Calculated properties

According to HSE06, Ca2Pt3O8 (space group R-3m) (temperature: 300) has a BTE-calculated κ_latt in the direction of easiest heat flow at 300 K (DFT-HSE06) of 36.51 W/(m K), a κL,avg (300 K, isotopically pure, BTE, HSE06) of 30.10 W/(m K), a four-phonon scattering rate normalized to the total rate for heat-carrying phonons at 300 K (BTE at the HSE06 level) of 2.8 %, a HSE06 BTE mean free path Λ50 at 50% thermal conductivity accumulation at 300 K of 128.9 nm, a HSE06 lattice thermal conductivity in the a direction at 300 K from the phonon BTE of 36.51 W/(m K) and a κph,b (300 K, HSE06 BTE) of 36.51 W/(m K).

At the HSE06 level, Ga2OF4 (space group P2_1/c) (temperature: 300) shows a BTE-calculated κ_latt in the direction of easiest heat flow at 300 K (DFT-HSE06) of 4.83 W/(m K), a κL,avg (300 K, isotopically pure, BTE, HSE06) of 3.81 W/(m K), a four-phonon scattering rate normalized to the total rate for heat-carrying phonons at 300 K (BTE at the HSE06 level) of 12.0 %, a HSE06 BTE mean free path Λ50 at 50% thermal conductivity accumulation at 300 K of 20.3 nm, a HSE06 lattice thermal conductivity in the a direction at 300 K from the phonon BTE of 2.67 W/(m K) and a κph,b (300 K, HSE06 BTE) of 4.04 W/(m K).

At the HSE06 level, Be2Si7S16 (space group I-42m) (temperature: 300) shows a BTE-calculated κ_latt in the direction of easiest heat flow at 300 K (DFT-HSE06) of 7.26 W/(m K), a κL,avg (300 K, isotopically pure, BTE, HSE06) of 3.79 W/(m K), a four-phonon scattering rate normalized to the total rate for heat-carrying phonons at 300 K (BTE at the HSE06 level) of 14.9 %, a HSE06 BTE mean free path Λ50 at 50% thermal conductivity accumulation at 300 K of 28.4 nm, a HSE06 lattice thermal conductivity in the a direction at 300 K from the phonon BTE of 2.01 W/(m K) and a κph,b (300 K, HSE06 BTE) of 2.01 W/(m K).

At the HSE06 level, GaAl3N4 (space group P-4m2) (temperature: 300, grain: 20) shows a BTE-calculated κ_latt in the direction of easiest heat flow at 300 K (DFT-HSE06) of 153.18 W/(m K), a κL,avg (300 K, isotopically pure, BTE, HSE06) of 133.90 W/(m K), a four-phonon scattering rate normalized to the total rate for heat-carrying phonons at 300 K (BTE at the HSE06 level) of 2.0 %, a HSE06 BTE mean free path Λ50 at 50% thermal conductivity accumulation at 300 K of 163.4 nm, a HSE06 lattice thermal conductivity in the a direction at 300 K from the phonon BTE of 153.18 W/(m K) and a κph,b (300 K, HSE06 BTE) of 153.18 W/(m K).

At the HSE06 level, Rb3Ca2VMo2O12 (space group C2) shows a BTE-calculated κ_latt in the direction of easiest heat flow at 300 K (DFT-HSE06) of 0.96 W/(m K).

According to HSE06, Lu2MoO6 (space group P2/c) (temperature: 300) has a BTE-calculated κ_latt in the direction of easiest heat flow at 300 K (DFT-HSE06) of 4.43 W/(m K), a κL,avg (300 K, isotopically pure, BTE, HSE06) of 3.73 W/(m K), a four-phonon scattering rate normalized to the total rate for heat-carrying phonons at 300 K (BTE at the HSE06 level) of 4.6 %, a HSE06 BTE mean free path Λ50 at 50% thermal conductivity accumulation at 300 K of 34.6 nm, a HSE06 lattice thermal conductivity in the a direction at 300 K from the phonon BTE of 3.31 W/(m K) and a κph,b (300 K, HSE06 BTE) of 4.43 W/(m K).

At the HSE06 level, cristobalite-type boron orthophosphate (space group I-4) (temperature: 300) shows a BTE-calculated κ_latt in the direction of easiest heat flow at 300 K (DFT-HSE06) of 52.98 W/(m K), a κL,avg (300 K, isotopically pure, BTE, HSE06) of 49.85 W/(m K), a four-phonon scattering rate normalized to the total rate for heat-carrying phonons at 300 K (BTE at the HSE06 level) of 10.3 %, a HSE06 BTE mean free path Λ50 at 50% thermal conductivity accumulation at 300 K of 45.1 nm, a HSE06 lattice thermal conductivity in the a direction at 300 K from the phonon BTE of 52.98 W/(m K) and a κph,b (300 K, HSE06 BTE) of 52.98 W/(m K).

According to HSE06, Zn3CrN4 (space group Pmn2_1) has a BTE-calculated κ_latt in the direction of easiest heat flow at 300 K (DFT-HSE06) of 28.50 W/(m K).

At the HSE06 level, LiCu2TaS4 (space group P-42m) (temperature: 300) shows a BTE-calculated κ_latt in the direction of easiest heat flow at 300 K (DFT-HSE06) of 5.45 W/(m K), a κL,avg (300 K, isotopically pure, BTE, HSE06) of 4.29 W/(m K), a four-phonon scattering rate normalized to the total rate for heat-carrying phonons at 300 K (BTE at the HSE06 level) of 12.1 %, a HSE06 BTE mean free path Λ50 at 50% thermal conductivity accumulation at 300 K of 97.7 nm, a HSE06 lattice thermal conductivity in the a direction at 300 K from the phonon BTE of 5.45 W/(m K) and a κph,b (300 K, HSE06 BTE) of 5.45 W/(m K).

According to HSE06, CsPaO3 (space group R-3) (temperature: 300) has a BTE-calculated κ_latt in the direction of easiest heat flow at 300 K (DFT-HSE06) of 2.87 W/(m K), a κL,avg (300 K, isotopically pure, BTE, HSE06) of 2.20 W/(m K), a four-phonon scattering rate normalized to the total rate for heat-carrying phonons at 300 K (BTE at the HSE06 level) of 10.7 %, a HSE06 BTE mean free path Λ50 at 50% thermal conductivity accumulation at 300 K of 10.4 nm, a HSE06 lattice thermal conductivity in the a direction at 300 K from the phonon BTE of 2.87 W/(m K) and a κph,b (300 K, HSE06 BTE) of 2.87 W/(m K).

Measurements on GeO2 (P42/mnm) find a thermal conductivity of 52.9 W/(m K) (film, 1100 nm, along c, 300 K, time-domain thermoreflectance). According to HSE06, β-cristobalite-type GeO2 (space group I-42d) (temperature: 300) has a BTE-calculated κ_latt in the direction of easiest heat flow at 300 K (DFT-HSE06) of 11.30 W/(m K), a κL,avg (300 K, isotopically pure, BTE, HSE06) of 10.32 W/(m K), a four-phonon scattering rate normalized to the total rate for heat-carrying phonons at 300 K (BTE at the HSE06 level) of 42.9 %, a HSE06 BTE mean free path Λ50 at 50% thermal conductivity accumulation at 300 K of 21.8 nm, a HSE06 lattice thermal conductivity in the a direction at 300 K from the phonon BTE of 11.30 W/(m K) and a κph,b (300 K, HSE06 BTE) of 11.30 W/(m K).

At the HSE06 level, AlSiAsO5 (space group C2/c) (temperature: 300) shows a BTE-calculated κ_latt in the direction of easiest heat flow at 300 K (DFT-HSE06) of 7.14 W/(m K), a κL,avg (300 K, isotopically pure, BTE, HSE06) of 5.69 W/(m K), a four-phonon scattering rate normalized to the total rate for heat-carrying phonons at 300 K (BTE at the HSE06 level) of 20.3 %, a HSE06 BTE mean free path Λ50 at 50% thermal conductivity accumulation at 300 K of 11.9 nm, a HSE06 lattice thermal conductivity in the a direction at 300 K from the phonon BTE of 6.33 W/(m K) and a κph,b (300 K, HSE06 BTE) of 7.14 W/(m K).

According to HSE06, MgBe2N2 (space group P-3m1) (temperature: 300, grain: 20) has a BTE-calculated κ_latt in the direction of easiest heat flow at 300 K (DFT-HSE06) of 50.11 W/(m K), a κL,avg (300 K, isotopically pure, BTE, HSE06) of 45.52 W/(m K), a four-phonon scattering rate normalized to the total rate for heat-carrying phonons at 300 K (BTE at the HSE06 level) of 3.7 %, a HSE06 BTE mean free path Λ50 at 50% thermal conductivity accumulation at 300 K of 40.0 nm, a HSE06 lattice thermal conductivity in the a direction at 300 K from the phonon BTE of 50.11 W/(m K) and a κph,b (300 K, HSE06 BTE) of 50.11 W/(m K).

At the HSE06 level, ReGa2Ge (space group P42/mnm) (temperature: 300) shows a BTE-calculated κ_latt in the direction of easiest heat flow at 300 K (DFT-HSE06) of 7.93 W/(m K), a κL,avg (300 K, isotopically pure, BTE, HSE06) of 7.60 W/(m K), a four-phonon scattering rate normalized to the total rate for heat-carrying phonons at 300 K (BTE at the HSE06 level) of 3.5 %, a HSE06 BTE mean free path Λ50 at 50% thermal conductivity accumulation at 300 K of 77.2 nm, a HSE06 lattice thermal conductivity in the a direction at 300 K from the phonon BTE of 7.93 W/(m K) and a κph,b (300 K, HSE06 BTE) of 7.93 W/(m K).

According to HSE06, Be2GeN2 (space group Cmc2_1) (temperature: 300) has a BTE-calculated κ_latt in the direction of easiest heat flow at 300 K (DFT-HSE06) of 84.43 W/(m K), a κL,avg (300 K, isotopically pure, BTE, HSE06) of 63.08 W/(m K), a four-phonon scattering rate normalized to the total rate for heat-carrying phonons at 300 K (BTE at the HSE06 level) of 3.0 %, a HSE06 BTE mean free path Λ50 at 50% thermal conductivity accumulation at 300 K of 106.2 nm, a HSE06 lattice thermal conductivity in the a direction at 300 K from the phonon BTE of 34.49 W/(m K) and a κph,b (300 K, HSE06 BTE) of 52.91 W/(m K).

According to HSE06, Mg2BeTa6O11 (space group P3m1) (temperature: 300) has a BTE-calculated κ_latt in the direction of easiest heat flow at 300 K (DFT-HSE06) of 6.11 W/(m K), a κL,avg (300 K, isotopically pure, BTE, HSE06) of 5.70 W/(m K), a four-phonon scattering rate normalized to the total rate for heat-carrying phonons at 300 K (BTE at the HSE06 level) of 3.4 %, a HSE06 BTE mean free path Λ50 at 50% thermal conductivity accumulation at 300 K of 43.0 nm, a HSE06 lattice thermal conductivity in the a direction at 300 K from the phonon BTE of 6.11 W/(m K) and a κph,b (300 K, HSE06 BTE) of 6.11 W/(m K).

At the HSE06 level, AlSi2C2N (space group P6_3mc) (temperature: 300) shows a BTE-calculated κ_latt in the direction of easiest heat flow at 300 K (DFT-HSE06) of 347.82 W/(m K), a κL,avg (300 K, isotopically pure, BTE, HSE06) of 316.60 W/(m K), a four-phonon scattering rate normalized to the total rate for heat-carrying phonons at 300 K (BTE at the HSE06 level) of 1.5 %, a HSE06 BTE mean free path Λ50 at 50% thermal conductivity accumulation at 300 K of 437.4 nm, a HSE06 lattice thermal conductivity in the a direction at 300 K from the phonon BTE of 347.82 W/(m K) and a κph,b (300 K, HSE06 BTE) of 347.82 W/(m K).

According to HSE06, MgBeS2 (space group P4_12_12) has a BTE-calculated κ_latt in the direction of easiest heat flow at 300 K (DFT-HSE06) of 16.84 W/(m K).

At the HSE06 level, Zn3Al2Ge3P8 (space group P-4) (temperature: 300) shows a BTE-calculated κ_latt in the direction of easiest heat flow at 300 K (DFT-HSE06) of 30.18 W/(m K), a κL,avg (300 K, isotopically pure, BTE, HSE06) of 30.44 W/(m K), a four-phonon scattering rate normalized to the total rate for heat-carrying phonons at 300 K (BTE at the HSE06 level) of 6.2 %, a HSE06 BTE mean free path Λ50 at 50% thermal conductivity accumulation at 300 K of 442.9 nm, a HSE06 lattice thermal conductivity in the a direction at 300 K from the phonon BTE of 30.18 W/(m K) and a κph,b (300 K, HSE06 BTE) of 30.18 W/(m K).

According to HSE06, SrAlGeBO6 (space group P2_1/c) has a BTE-calculated κ_latt in the direction of easiest heat flow at 300 K (DFT-HSE06) of 4.51 W/(m K).

According to HSE06, ZnAl2SnN4 (space group Pc) has a BTE-calculated κ_latt in the direction of easiest heat flow at 300 K (DFT-HSE06) of 58.44 W/(m K).

At the HSE06 level, ZnGa2SnN4 (space group I-4) (temperature: 300) shows a BTE-calculated κ_latt in the direction of easiest heat flow at 300 K (DFT-HSE06) of 65.39 W/(m K), a κL,avg (300 K, isotopically pure, BTE, HSE06) of 72.65 W/(m K), a four-phonon scattering rate normalized to the total rate for heat-carrying phonons at 300 K (BTE at the HSE06 level) of 3.1 %, a HSE06 BTE mean free path Λ50 at 50% thermal conductivity accumulation at 300 K of 310.4 nm, a HSE06 lattice thermal conductivity in the a direction at 300 K from the phonon BTE of 64.15 W/(m K) and a κph,b (300 K, HSE06 BTE) of 64.15 W/(m K).

According to HSE06, RuSeS (space group P2_13) (temperature: 300) has a BTE-calculated κ_latt in the direction of easiest heat flow at 300 K (DFT-HSE06) of 30.88 W/(m K), a κL,avg (300 K, isotopically pure, BTE, HSE06) of 33.33 W/(m K), a four-phonon scattering rate normalized to the total rate for heat-carrying phonons at 300 K (BTE at the HSE06 level) of 1.1 %, a HSE06 BTE mean free path Λ50 at 50% thermal conductivity accumulation at 300 K of 122.6 nm, a HSE06 lattice thermal conductivity in the a direction at 300 K from the phonon BTE of 30.88 W/(m K) and a κph,b (300 K, HSE06 BTE) of 30.88 W/(m K).

According to HSE06, Ti2Ta2O9 (space group C2/m) (temperature: 300) has a BTE-calculated κ_latt in the direction of easiest heat flow at 300 K (DFT-HSE06) of 6.97 W/(m K), a κL,avg (300 K, isotopically pure, BTE, HSE06) of 4.37 W/(m K), a four-phonon scattering rate normalized to the total rate for heat-carrying phonons at 300 K (BTE at the HSE06 level) of 16.4 %, a HSE06 BTE mean free path Λ50 at 50% thermal conductivity accumulation at 300 K of 4.3 nm, a HSE06 lattice thermal conductivity in the a direction at 300 K from the phonon BTE of 1.71 W/(m K) and a κph,b (300 K, HSE06 BTE) of 6.97 W/(m K).

Experimentally, Al2O3 (R-3c) has a thermal conductivity of 0.3 W/(cm K) (corundum, in the basal plane, 298 K). According to HSE06, α-aluminium oxide (temperature: 300, grain: 20) has a BTE-calculated κ_latt in the direction of easiest heat flow at 300 K (DFT-HSE06) of 38.60 W/(m K), a κL,avg (300 K, isotopically pure, BTE, HSE06) of 36.31 W/(m K), a four-phonon scattering rate normalized to the total rate for heat-carrying phonons at 300 K (BTE at the HSE06 level) of 3.0 %, a HSE06 BTE mean free path Λ50 at 50% thermal conductivity accumulation at 300 K of 50.7 nm, a HSE06 lattice thermal conductivity in the a direction at 300 K from the phonon BTE of 35.09 W/(m K) and a κph,b (300 K, HSE06 BTE) of 35.09 W/(m K).

According to HSE06, YSc2N3 (space group P-3m1) has a BTE-calculated κ_latt in the direction of easiest heat flow at 300 K (DFT-HSE06) of 16.77 W/(m K) and a HSE06 gain in phonon thermal conductivity at 300 K on removing isotope scattering of 0 %.

According to HSE06, GaN (space group P42/mnm) has a BTE-calculated κ_latt in the direction of easiest heat flow at 300 K (DFT-HSE06) of 202.07 W/(m K).

At the HSE06 level, beryllium monosulfide (space group P6_3mc) (temperature: 300) shows a BTE-calculated κ_latt in the direction of easiest heat flow at 300 K (DFT-HSE06) of 132.57 W/(m K), a κL,avg (300 K, isotopically pure, BTE, HSE06) of 132.99 W/(m K), a four-phonon scattering rate normalized to the total rate for heat-carrying phonons at 300 K (BTE at the HSE06 level) of 4.6 %, a HSE06 BTE mean free path Λ50 at 50% thermal conductivity accumulation at 300 K of 205.8 nm, a HSE06 lattice thermal conductivity in the a direction at 300 K from the phonon BTE of 132.57 W/(m K) and a κph,b (300 K, HSE06 BTE) of 132.57 W/(m K).

At the HSE06+D3 level, rhenium selenide sulfide (space group P-1) (temperature: 300) shows a BTE-calculated κ_latt in the direction of easiest heat flow at 300 K (DFT-HSE06) of 52.77 W/(m K), a κL,avg (300 K, isotopically pure, BTE, HSE06) of 33.06 W/(m K), a four-phonon scattering rate normalized to the total rate for heat-carrying phonons at 300 K (BTE at the HSE06 level) of 1.0 %, a HSE06 BTE mean free path Λ50 at 50% thermal conductivity accumulation at 300 K of 170.5 nm, a HSE06 lattice thermal conductivity in the a direction at 300 K from the phonon BTE of 51.69 W/(m K) and a κph,b (300 K, HSE06 BTE) of 41.88 W/(m K).

According to HSE06, CuTaO3 (space group C2/m) (temperature: 300) has a BTE-calculated κ_latt in the direction of easiest heat flow at 300 K (DFT-HSE06) of 6.97 W/(m K), a κL,avg (300 K, isotopically pure, BTE, HSE06) of 4.36 W/(m K), a four-phonon scattering rate normalized to the total rate for heat-carrying phonons at 300 K (BTE at the HSE06 level) of 10.0 % and a HSE06 BTE mean free path Λ50 at 50% thermal conductivity accumulation at 300 K of 63.2 nm.

At the HSE06 level, double perovskite barium indium tantalate (temperature: 300) shows a BTE-calculated κ_latt in the direction of easiest heat flow at 300 K (DFT-HSE06) of 5.80 W/(m K), a κL,avg (300 K, isotopically pure, BTE, HSE06) of 5.81 W/(m K), a four-phonon scattering rate normalized to the total rate for heat-carrying phonons at 300 K (BTE at the HSE06 level) of 18.9 %, a HSE06 BTE mean free path Λ50 at 50% thermal conductivity accumulation at 300 K of 8.5 nm, a HSE06 lattice thermal conductivity in the a direction at 300 K from the phonon BTE of 5.80 W/(m K) and a κph,b (300 K, HSE06 BTE) of 5.80 W/(m K).

According to HSE06, HfZr2O3 (space group P-62m) (temperature: 300) (remark: k-mesh untested) has a BTE-calculated κ_latt in the direction of easiest heat flow at 300 K (DFT-HSE06) of 24.86 W/(m K), a κL,avg (300 K, isotopically pure, BTE, HSE06) of 24.48 W/(m K), a HSE06 lattice thermal conductivity in the a direction at 300 K from the phonon BTE of 24.86 W/(m K), a κph,b (300 K, HSE06 BTE) of 24.86 W/(m K) and a lattice part of the thermal conductivity parallel to c at 300 K (Boltzmann transport theory, HSE06 hybrid DFT) of 18.94 W/(m K).